DFT results

PET-OMAD-S (machine-learned potential) run on intermetallic Ag5Cu3 (Amm2), uniaxially strained by +0.8% along [010] finished: volume = 15 A^3/atom
HSE06 run on magnesium zinc cadmium selenide (Mg4Zn3CdSe8) (C2) finished: volume = 25 A^3/atom
r2SCAN run on intermetallic V2Mo3 (R-3m) finished: volume = 15 A^3/atom
PBEsol run on intermetallic Mn2Fe3Ni5 (P4/mmm) finished: volume = 11 A^3/atom
PET-MAD-S 1.6 (machine-learned potential) run on zirconium titanium oxide (ZrTi3O8) (Pm), uniaxially strained by +1.2% along [010] finished: volume = 12 A^3/atom
r2SCAN run on lead aluminum tantalum oxide (Pb2AlTaO6) (P4/mmm) finished: volume = 12 A^3/atom
PBEsol run on lithium zinc oxide (Li10Zn4O9) (P4_2/nmc) finished: volume = 9 A^3/atom
MACE-MPA-0 (machine-learned potential) run on intermetallic Nb2CrAg (P4/mmm) finished: volume = 17 A^3/atom
PBEsol run on sodium strontium beryllium fluoride (Na2SrBe2F8) (R-3m) finished: volume = 12 A^3/atom
PBEsol run on Ni3N (P6322), +1% biaxial strain in the (10-10) plane finished: volume = 10 A^3/atom
PBEsol run on gold zinc tin sulfide (Au2ZnSnS4) (I-42m) finished: volume = 22 A^3/atom
PBEsol run on cadmium mercury selenide (Cd3HgSe4) (Pmm2) finished: volume = 28 A^3/atom
HSE06 run on Zn2SiSe4 (I-42d) finished: volume = 24 A^3/atom
PBEsol run on Mg2MnN3 (P-1), -1% uniaxial strain along [001] finished: volume = 12 A^3/atom
r2SCAN+D3(BJ) run on S (P2_1/c) finished: volume = 24 A^3/atom [observed: volume = 24.30 Å³/atom (diffraction)]
PBEsol run on intermetallic Ta5VPt2 (P-4m2), antiferromagnetic order between adjacent (001) planes finished: volume = 16 A^3/atom
SCAN0 run on Mg4SSe2Te (I-42m) finished: volume = 26 A^3/atom
r2SCAN run on cobalt aluminum silicide (Co3Al2Si) (P-3m1) finished: volume = 11 A^3/atom
EAM (force field) run on intermetallic Ti3Mo4 (I4/mmm) finished: volume = 16 A^3/atom
PBEsol run on Na2BaMnP2O8 (P-3m1) finished: volume = 13 A^3/atom
PBEsol run on Ag4Ge2S4TeSe (Cm), under biaxial strain of +2% in the (001) plane finished: volume = 24 A^3/atom
HSE06 run on zinc nitride (ZnN6) (C2), under biaxial strain of +0.8% in the (010) plane finished: volume = 15 A^3/atom
PBEsol run on intermetallic HfRh5Ni2 (I4/mmm) finished: volume = 14 A^3/atom
r2SCAN run on intermetallic Cu3Li (Pm-3m) finished: volume = 12 A^3/atom
PBEsol run on copper cadmium titanium telluride (Cu2CdTiTe4) (I-42m) finished: volume = 28 A^3/atom
r2SCAN+rVV10 run on TiNb4 (C2/m), +1.6% uniaxial strain along [100] finished: volume = 18 A^3/atom
r2SCAN run on nickel zinc nitride (Ni6Zn2N) (P4/mmm) finished: volume = 11 A^3/atom
SevenNet-l3i5 (machine-learned potential) run on Na3AsSe3 (R3c) finished: volume = 26 A^3/atom
PET-OMat-S (machine-learned potential) run on Mg3ZnSeS2Te (Pmm2), Pmm2 order with 57% unlike pairs finished: volume = 26 A^3/atom
PBEsol run on intermetallic FeCoAl2 (P4/mmm) finished: volume = 11 A^3/atom
PBEsol run on HfTi2Cr2N5 (R3m) finished: volume = 9 A^3/atom
r2SCAN+rVV10+SOC run on lead mercury zinc telluride (PbHg2ZnTe4) (P-4m2) finished: volume = 35 A^3/atom